First-principles data

According to MS-PBEl, L12 Ni3Ti has a density of states N(E) averaged over approximately EF ± 0.2 eV of 0.339 states/eV per atom and an avg. Fermi velocity vF of 2.269 10⁵ m/s.
At the HSEsol+SOC level, CoFeMn2Ba2P4 in C222 shows a density of states N(E) averaged over approximately EF ± 0.2 eV of 0.405 states/eV per atom.
According to r2SCAN, La2Ru3Mn in R-3m has a density of states N(E) averaged over approximately EF ± 0.2 eV of 0.799 states/eV per atom, a spin polarization around the Fermi energy of -19.97 % and a largest on-site spin moment of 3.843 μB.
According to r2SCAN+SOC, In3AgLa2 in P3m1 (under 1.5 GPa pressure) has a density of states N(E) averaged over approximately EF ± 0.2 eV of 0.158 states/eV per atom.
At the PBEsol level, TiAg in Cmme (using the MgTi cell parameters) shows a density of states N(E) averaged over approximately EF ± 0.2 eV of 0.861 states/eV per atom, an avg. Fermi velocity vF of 2.289 10⁵ m/s, a Drude plasma energy ħω_p averaged over directions of 3.972 eV and a direction-averaged ρλ of 13.02 10⁻¹⁶ Ω m².
At the r2SCAN+rVV10 level, Mo2W2NbTa3 in Pmm2 shows a density of states N(E) averaged over approximately EF ± 0.2 eV of 0.693 states/eV per atom.
According to r2SCAN, LiBeP in P-6m2 has a density of states N(E) averaged over approximately EF ± 0.2 eV of 0.164 states/eV per atom and an avg. Fermi velocity vF of 13.26 10⁵ m/s.
According to r2SCAN, ScSbSe in P4/nmm has a density of states N(E) averaged over approximately EF ± 0.2 eV of 0.423 states/eV per atom, a Drude plasma energy ħω_p averaged over directions of 5.057 eV, a free-carrier plasma energy in the ab plane of 6.125 eV, a c-axis Drude plasma frequency of 1.298 eV, a direction-averaged ρλ of 15.50 10⁻¹⁶ Ω m² and a (ρλ)_ab of 10.66 10⁻¹⁶ Ω m².
According to vdW-DF3-opt2, Ir2HfSc2 in P-3m1 (uniaxial [11-20] strain of +2.25%) has a density of states N(E) averaged over approximately EF ± 0.2 eV of 0.605 states/eV per atom, an energy difference ΔE with respect to the unstrained lattice of 4.055 meV per atom and a uniaxial stress σ (positive in tension) of 3.074 GPa.
At the r2SCAN level, HfZrRu2Sb2 in P-4m2 (-1.2% uniaxial strain along [110]) shows a density of states N(E) averaged over approximately EF ± 0.2 eV of 1.239 states/eV per atom, an energy difference ΔE with respect to the unstrained lattice of 1.445 meV per atom and a uniaxial stress σ (positive in tension) of -1.966 GPa.
At the PBEsol+SOC level, MnCuAs in P4/nmm (remark: not the ground state) shows a density of states N(E) averaged over approximately EF ± 0.2 eV of 0.644 states/eV per atom, a largest on-site spin moment of 2.784 μB and a largest orbital moment magnitude on any atom of 0.015 μB. In experiments on MnCuAs (tetragonal Cu2Sb type, P4/nmm), the ordered moment is 3.6 μB (film, for Mn, 300 K, neutron diffraction).
At the r2SCAN level, Pt3La in Pm-3m (using the LaSn3 cell parameters) shows a density of states N(E) averaged over approximately EF ± 0.2 eV of 0.757 states/eV per atom, a Drude plasma energy ħω_p averaged over directions of 3.884 eV and a direction-averaged ρλ of 21.38 10⁻¹⁶ Ω m².